Computed values

TiP4 (titanium phosphide) (C2/m), using the VP4 cell parameters | HSE | electronic DOS in a window of about ±0.2 eV centered on the Fermi energy: 0.334 states/eV per atom
Y2BiO2 (yttrium bismuth oxide) (I4/mmm), +2.4% (100) biaxial strain | rMS-RPBEl (remark: doubtful) | energy difference ΔE with respect to the unstrained lattice: 6.370 meV per atom
LaPdIrGe2 (lanthanum palladium iridium germanide) (I-4m2) | GGA-PBEsol | calculated band-gap energy: 0.00 eV
Au4InSn3 (Pmm2) | HSE | atomic volume: 22.6 A^3/atom
ordered SrSb0.5As2.5 (Cm) | r²SCAN | average nearest-neighbor distance around Sb (CN = 2): 2.603 Å | average nearest-neighbor distance around As (CN = 2): 2.474 Å
Pd-Cu compound PdCu3 (I4/mmm) | GGA-PBEsol | E_form: -0.08 eV/atom
YSF (P6_3mc) | PET-MAD-S 1.6 (machine-learned potential) | atomic volume: 19.2 A^3/atom; vs measured: YSF (P63/mmc): volume = 19.75 Å³/atom (diffraction)
RbLuTe2 (rubidium lutetium telluride) (R-3m) | HSE12s | calculated band-gap energy: 2.08 eV